First-principles data

SrHgSiS4 (Ama2) was studied in r²SCAN, where its volume per atom equals 24.4 Å³ per atom.
TcReTi (P3̄m1, no. 164) was studied in PBEsol, where its volume per atom equals 14.5 Å³ per atom.
Within HSE06, ZnBaCl₄ (Pnna, no. 52) is found to have a calculated Eg^dir of 6.27 eV.
Pt₃Si (I4/mcm, no. 140) was studied in r²SCAN, where its volume per atom equals 14.7 Å³ per atom.
LuCs₂F₅ (I4̄m2, no. 119) was studied in r²SCAN, where its ε∞ equals 2.12, its lowest optical phonon frequency at Γ equals 35 1/cm and its maximum zone-center phonon frequency with LO-TO splitting equals 493 1/cm.
half-Heusler AuLiSb was studied in r²SCAN, where its volume per atom equals 21.2 Å³ per atom.
Within r²SCAN, RaCsF₃ (R3c, no. 161) is found to have a total magnetic moment per atom of 0.00 μB per atom.
Cu₃Ca₂O₅ (Cmmm, no. 65) was studied in rev-vdW-DF2, where its total magnetic moment per atom equals 0.00 μB per atom.
Ba3Cu2(CN2)N2 (P-4m2) was studied in r²SCAN, where its theoretical density equals 5.43 g/cm3, its formation energy with respect to competing phases equals 59 meV atom⁻¹ and its cohesive energy per atom equals 4.68 eV/atom.
Pb2OF2 (P42/nmc) was studied in r²SCAN+rVV10, where its ΔEf equals -2.06 eV/atom.
CaLiAs (Pnma, no. 62) was studied in HSE06, where its calculated energy band gap equals 1.81 eV.
Within r²SCAN, MoNbTe (P4/nmm, no. 129) (wavelength: 633, thickness: 10) is found to have a C* value in CIELAB colour space of 4, a solar absorptivity of a planar surface of 43 %, a daylight transmittance at a film thickness of 10 nm of 20 %, a hyperbolic bandwidth of 0.06 eV and a polarization-dependent reflectance difference (633 nm) of 8 points.
Within Boltzmann equation in PET-MAD, on a structure that the potential relaxed and DFT didn't, TcLiN₂ (P6₃/mmc, no. 194) (temperature: 300) is found to have a mean lattice thermal conductivity κL at 300 K (BTE, machine learning potential) of 21.85 W m⁻¹ K⁻¹, a highest principal lattice thermal conductivity at 300 K from the Peierls–Boltzmann equation with a machine-learned force field of 28.75 W m⁻¹ K⁻¹, a lowest directional lattice thermal conductivity at 300 K from the Boltzmann transport equation with a machine-learning interatomic potential of 8.05 W m⁻¹ K⁻¹, a MLIP-based Boltzmann-transport lattice thermal conductivity anisotropy (highest/lowest direction) at 300 K of 3.57, a κL,avg (300 K, isotopically pure, BTE, MLIP) of 21.99 W m⁻¹ K⁻¹ and a mean ratio of phonon linewidth to phonon frequency at 300 K from the Boltzmann equation with MLIP force constants of 1.7 %.
Experiment gives Pt3Nb (P21/m) a volume of 15.35 Å³/atom (diffraction). Within r²SCAN, D0a Pt₃Nb is found to have a volume per atom of 15.6 Å³ per atom.
SiAs (P6₃/mmc, no. 194) was studied in r²SCAN, where its ε∞ (r2SCAN) equals 9.76.
Within r²SCAN, Sn₂Zn₂Ba (P4/nmm, no. 129) is found to have a hyperbolic bandwidth of 0.32 eV, a C* value in CIELAB colour space of 3, a CIE L* of 79, a redness (a*) of -2, a CIE b* of -3 and a minimum plasma energy over polarizations of 1.88 eV.
PdLaP (P6₃/mmc, no. 194) was studied in r²SCAN, where its theoretical density equals 7.24 g/cm3, its cohesive energy per atom equals 5.25 eV/atom and its electronic density of states at the Fermi level N(EF) equals 0.16 per eV per atom.
Within r²SCAN, RaPdC₂N₄ (P4/m, no. 83) is found to have a ΔEf of -0.26 eV/atom.
CoPS (Pca2₁, no. 29) was studied in r²SCAN, where its total magnetic moment per atom equals 0.00 μB per atom.
SnPbMg₂Ba (P4/nmm, no. 129) was studied in r²SCAN, where its e-ph-limited resistivity at 300 K, minimised over current direction equals 17.23 μΩ·cm, its ratio of the resistivity along the least conductive direction to that along the most conductive equals 34.17, its phonon-limited resistivity at 77 K from the Ziman formula (r2SCAN) equals 5.68 μΩ·cm, its phonon-limited temperature coefficient of resistivity α (r2SCAN, 300 K) equals 0.342 % per K, its Drude momentum relaxation time at T = 300 K calculated with r²SCAN equals 10.2 fs and its unscreened plasma frequency ωp from the r²SCAN functional equals 4.35 eV.
Within r²SCAN, Al₂Li (I4₁/amd, no. 141) is found to have a ΔEf of -0.09 eV/atom.
In the lab, BaH2 (Pnma) shows a formation enthalpy of -177 kJ/mol, or -0.6115 eV/atom (298 K). BaH₂ (P4₂/mnm, no. 136) was studied in r²SCAN+rVV10, where its ΔEf equals -0.46 eV/atom.
Ta₄ErC₅ (R3̄m, no. 166) was studied in linear response in r²SCAN, where its electron-phonon coupling strength equals 0.88.
Mg₂CaSb₂ (P3̄m1, no. 164) was studied in r²SCAN, where its electron density-of-states effective mass equals 1.09 m0, its electron effective mass in the lightest direction equals 0.24 m0, its effective electron mass mn* in the direction of largest mass equals 1.25 m0, its vertical energy gap from the conduction band edge to the next band up equals 1.70 eV, its hole density-of-states effective mass equals 0.41 m0 and its hole effective mass in the lightest direction equals 0.15 m0.